Calculated properties

According to r²SCAN, YbBe2 (Fd-3m) has a volume of 14.6 Å^3/atom.

According to r²SCAN, Pr6Fe13Ge (I4/mcm) has a volume of 19.2 Å^3/atom.

At the LAK level, ST12 Si shows a magnetization M of 0.00 μ_B/atom.

At the PBEsol, harmonic level, PbGeTeO6 (#149) shows a lowest zone-centre optic phonon wavenumber calculated with PBEsol (negative when imaginary) of 79 cm^-1, a PBEsol maximum zone-center phonon frequency without the nonanalytic term of 673 cm^-1, a lowest phonon frequency at cell-doubling q-points (PBEsol, negative if imaginary) of 45 cm^-1, a most negative imaginary-mode wavenumber calculated with the PBEsol functional (0 if none) of 0 cm^-1, an ω_max (PBEsol phonons) of 693 cm^-1 and a PBEsol mean phonon frequency ⟨ω⟩ of 363 cm^-1.

At the r2SCAN+U level, Li2Ni3AsO8 (#148) shows a formation enthalpy of -1.47 eV atom⁻¹.

According to r²SCAN, Cs2Co2O5 (#173) has a magnetization M of 0.00 μ_B/atom.

According to r²SCAN, beta-Fe2O(PO4) has a current spin polarization P (maximized over direction) of 93 %, a maximal altermagnetic spin-splitting energy of 0.77 eV, an average altermagnetic spin splitting of 0.280 eV and an energy gain of the most stable altermagnetic configuration over the lowest non-altermagnetic one of 39.9 meV per magnetic atom.

According to PBEsol+U+V, LiTi2Cl6 (#146) (element: Ti) has a mean Hubbard parameter U from linear-response calculations of 4.83 eV, a mean extended Hubbard parameter V for metal–ligand pairs (linear response) of 0.32 eV and a fraction of d character at the top of the valence band in PBEsol+U+V of 73 %.

At the r2SCAN+U level, Cr7O12 (#1) shows a volume of 9.9 Å^3/atom.

According to r2SCAN+rVV10, RbLuSeBr2 (#62) has a crystal density of 5.24 g/cm3 and a cohesive energy (E_coh) of 4.15 eV atom⁻¹.

According to GGA-PBE, Cs3LiBSe4 (P-1) has a crystal density of 3.58 g/cm3, a formation energy ΔEcp relative to the most competing phases of 20 meV atom⁻¹ and a cohesive energy (E_coh) of 3.21 eV atom⁻¹.

At the HSE level, Ba2ScNbO6 (R-3m) shows a computed band gap of 3.78 eV.

At the r²SCAN level, Ba2IBrF2 (#129) shows a volume of 27.6 Å^3/atom.

At the r²SCAN level, TiSi2 (#181) shows a formation enthalpy of -0.51 eV atom⁻¹. In experiments on TiSi2 (Fddd), the formation enthalpy is -170 kJ/mol (give or take 0.029, by high-temperature calorimetry).

According to GGA-PBE, Ba2YbF6 (#164) has a volume of 17.3 Å^3/atom.

According to r²SCAN, KZrS2 (R-3m) has a crystal density of 3.59 g/cm3, a formation energy ΔEcp relative to the most competing phases of 2 meV atom⁻¹, a cohesive energy (E_coh) of 4.87 eV atom⁻¹ and a DOS at the Fermi level of 0.41 per eV per atom.

According to GW (G0W0@r2SCAN), Ca3(CO2)(SO4)3 (#21) has a computed band gap of 9.56 eV.

At the r2SCANh level, Li3BN2 (#12) shows a volume of 9.2 Å^3/atom. In the lab, Li3BN2 (P42/mnm) shows a volume of 9.45 Å³/atom (diffraction).

According to HSE, Be2GaAlO5 (#5) has a computed band gap of 6.44 eV.

At the r²SCAN level, Ni2Mo5Se13 (P-6m2) shows a crystal density of 6.43 g/cm3, a formation energy ΔEcp relative to the most competing phases of 39 meV atom⁻¹, a cohesive energy (E_coh) of 4.13 eV atom⁻¹ and a DOS at the Fermi level of 0.13 per eV per atom.

At the r²SCAN level, Ba3CoO5 (#140) shows a crystal density of 5.93 g/cm3 and a cohesive energy (E_coh) of 5.19 eV atom⁻¹.

According to r2SCAN+U, CuFe2F6 (#2) has a maximum on-site magnetic moment of 3.47 μ_B, a saturation magnetic polarisation Js of 0.00 T and an energy by which FM order is favored over the best competing order of -14 meV per magnetic atom.

At the r²SCAN level, SrZn(CO3)2 (#148) shows a crystal density of 3.92 g/cm3, a formation energy ΔEcp relative to the most competing phases of 23 meV atom⁻¹ and a cohesive energy (E_coh) of 5.55 eV atom⁻¹.

At the DD-r2SCANH with spin-orbit coupling level, Hg4CdO5 (C2) shows an energy by which the lowest direct gap exceeds the band gap with the DD-r2SCANH functional of 0.05 eV.